Simulation summary

Formula & Space group & Case & Theory & Calculated E$_{gap}$ [eV] & expt. \\
\hline
Cu$_{4}$Si$_{5}$O$_{12}$ & P$\bar{4}$2$_{1}$c & ISPIN = 1 & HSE & 3.66 & - \\
hexagonal gallium telluride & P6$_{3}$/mmc & - & G0W0 with spin-orbit coupling & 1.06 & GaTe (P63/mmc): smallest direct gap 1.45 eV (film, optical transmission) \\